Q: What does DFT (PBEsol) give for ruthenium monosilicide (RuSi) (space group F4̄3m)?
A: The energy relative to the P213 phase is 1072 meV atom⁻¹.

Q: What does DFT-LDA give for MgCoO2 (space group P3m1) (remark: not the ground state)?
A: The calculated bandgap is 0.0 eV.

Task: estimate the PBE+D3(BJ) result for CuSn₃O₄ (space group P4mm).
Answer: density 6.132 g cm⁻³, average distance from each atom to its closest neighbor 2.135 Å, unit cell dimension a 3.845 Å, c lattice constant 8.862 Å and mean distance between the copper site and the 4 closest atoms 1.955 Å

Task: estimate the rev-vdW-DF2 result for Pb₃Si₂C₃ (space group P3m1) (on the lattice of Ge3Si2C3).
Answer: electronic DOS in a window of about ±0.2 eV centered on the Fermi energy 0.158 states/eV per atom

Q: What does r2SCAN meta-GGA give for ordered Sn₃P₀.₅As₁.₅ (space group R3̄m) (at 1 GPa) (remark: doubtful)?
A: The electronic DOS in a window of about ±0.2 eV centered on the Fermi energy is 0.266 states/eV per atom.

Experimentally, unstrained Sn (diamond, Fd-3m) has a density of 5.765 g/cm³ (293 K).
Q: What does DFT (PBE) give for alpha-Sn (space group Fd-3m) (-1.6% uniaxial strain along [001])?
A: The density is 5.376 g cm⁻³, the average distance from each atom to its closest neighbor is 2.877 Å, the smallest first-neighbour distance of tin is 2.877 Å, the distance from tin to the furthest atom in its first coordination sphere is 2.877 Å and the average transverse strain is 0.537 %.

Task: estimate the PBE+D3(BJ) result for Ta₄SnSe₁₀ (space group R3m) (+2.4% biaxial strain in the (0001) plane) (remark: doubtful).
Answer: electronic DOS in a window of about ±0.4 eV centered on the Fermi energy 0.626 states/eV per atom

Q: What does PW91 give for Ti3Cu2Al (space group Pmmn)?
A: The formation energy from the elements is -0.2 eV atom⁻¹.

Task: estimate the DFT (PBE) result for TiSi₂O₆ (space group C222) (-2% biaxial strain in the (001) plane).
Answer: V/N 16 Å3/atom

Q: What does PET-OMAD-S (machine-learned potential) give for Co₃NiSi₄ (space group R3) (+2% biaxial strain in the (11-20) plane)?
A: The V/N is 11 Å3/atom.

Q: What does DFT (PBE) give for Sr₂ZrSnO₆ (space group P4/m) (+1% biaxial strain in the (001) plane)?
A: The hole effective mass (harmonic mean over directions) is 1.173 m0.

Task: estimate the PET-OMat-S (machine-learned potential) result for HfSn₂ (space group P6₂22) (+1.2% biaxial strain in the (0001) plane).
Answer: V/N 23 Å3/atom

Task: estimate the GFN1-xTB (tight binding) result for ordered Si₀.₅Sn₀.₅ (space group R3m) (-0.5% biaxial strain in the (0001) plane).
Answer: ΔE vs. the undeformed cell 0.391 meV atom⁻¹ and average in-plane stress (tensile positive) -0.461 GPa

As measured, Sc (P63/mmc) has a = 3.309, c = 5.268 Å (hexagonal close packed, 298 K, average of several determinations) and a density of 3 g/cm³ (α, 300 K).
Q: What does DFT (PBEsol) give for α-scandium?
A: The unit cell dimension a is 3.277 Å, the c lattice constant is 5.082 Å, the density is 3.159 g cm⁻³, the average distance from each atom to its closest neighbor is 3.168 Å and the d_min(Sc–any atom) is 3.168 Å.

Task: estimate the DFT (PBEsol) result for a freestanding sheet of Sb₂SeTe₂ (-3% biaxial strain in its plane).
Answer: ΔE vs. the undeformed cell 15.15 meV atom⁻¹ and avg. in-plane σ2D (tension > 0) -2.817 N/m

When CdZn3O4 (alloy, P63mc) is measured, the band gap is 2.46 eV (film, near-band-edge luminescence).
Q: What does DFT (PBEsol) give for CdZn3O4 (space group R3m) (+0.75% biaxial strain in the (0001) plane) (remark: doubtful: the gap is so narrow that the bands may be crossed or inverted)?
A: The calculated bandgap is 0.1 eV.

Q: What does optB88-vdW give for SrPbZr₂O₆ (space group P4/mmm)?
A: The V/N is 15 Å3/atom.

Q: What does PBE+D3(BJ) give for WSeS (space group P-6m2) (-1.5% uniaxial strain along [11-20])?
A: The hole effective mass (harmonic mean over directions) is 0.836 m0, the ΔE vs. the undeformed cell is 3.050 meV atom⁻¹ and the uniaxial stress σ (positive in tension) is -3.469 GPa.

Task: estimate the HSE06@PBE result for a sheet of HfPtSSe3 (+2% biaxial strain in its plane) (remark: doubtful).
Answer: electron affinity χ 4.7 eV

Q: What does DFT (PBE) give for Mn₅C₂ (space group C2/c)?
A: The electronic DOS in a window of about ±0.4 eV centered on the Fermi energy is 1.141 states/eV per atom.

As measured, unstrained RuP2 (Pnnm) has a volume of 14.42 Å³/atom (diffraction).
Q: What does DFT (PBEsol) give for marcasite-type ruthenium diphosphide (space group Pnnm) (+1.5% biaxial strain in the (100) plane)?
A: The V/N is 15 Å3/atom.

Task: estimate the r2SCAN meta-GGA result for ordered PbS₀.₅Se₀.₅ (space group P4/mmm) (at 2 GPa).
Answer: unit cell dimension a 4.252 Å, c lattice constant 6.010 Å, density 8.029 g cm⁻³, average distance from each atom to its closest neighbor 3.005 Å, smallest first-neighbour distance of selenium 3.005 Å and distance from selenium to the furthest atom in its first coordination sphere 3.007 Å

Q: What does DFT (PBEsol) give for ZrSnPt₂S₈ (space group C2/m) (remark: doubtful: it includes the strain energy of another functional's geometry)?
A: The formation energy from the elements is -0.7 eV atom⁻¹.

Q: What does DFT (PBEsol) give for ordered In₀.₇₅Al₀.₂₅N (space group R3m) (on the lattice of In3GaN4)?
A: The average distance from each atom to its closest neighbor is 2.062 Å and the mean distance between the aluminum site and the 4 closest atoms is 2.009 Å.

Task: estimate the SevenNet-l3i5 (machine-learned potential) result for MgCd2Hg3Te6 (space group P3m1).
Answer: formation energy from the elements -0.4 eV atom⁻¹

Q: What does DFT (PBE) give for PbSi₅N₈ (space group Pm)?
A: The electron band mass is 0.62 m0.

Task: estimate the LDA (VWN) result for Si₂CGe (space group P4̄m2) (-2% biaxial strain in the (001) plane).
Answer: electronic DOS in a window of about ±0.2 eV centered on the Fermi energy 0.243 states/eV per atom

Task: estimate the MACE-MPA-0 (machine-learned potential) result for KBiNb₂O₆ (space group Fm3̄m).
Answer: lowest zone-center optical phonon frequency (negative if imaginary) -132.2 cm⁻¹

Experimentally, MoP (P-6m2) at ambient pressure has a volume of 14.35 Å³/atom (diffraction).
Task: estimate the DFT-LDA result for molybdenum phosphide (MoP) (space group P6₃/mmc) (at 10 GPa).
Answer: V/N 13 Å3/atom

Task: estimate the PBE0 result for Cs₂MnS₂ (space group Ibam) (remark: not the ground state).
Answer: calculated bandgap 3.7 eV

Task: estimate the DFT-LDA result for Cd₃ZnS₃Se (space group P3m1).
Answer: isotropic shear modulus μ (Hill approximation) 18.89 GPa, modulus of elasticity (Hill average) 51.79 GPa, elastic tensor component C11 91.73 GPa, elastic tensor component C12 55.69 GPa and elastic tensor component C13 49.24 GPa

In the lab, Ba2ZrTiO6 (alloy, Pm-3m) shows a band gap of 3.3 eV (diffuse reflectance).
Q: What does DFT (PBEsol) give for Ba₂ZrTiO₆ (space group P4/mmm)?
A: The calculated bandgap is 2.2 eV.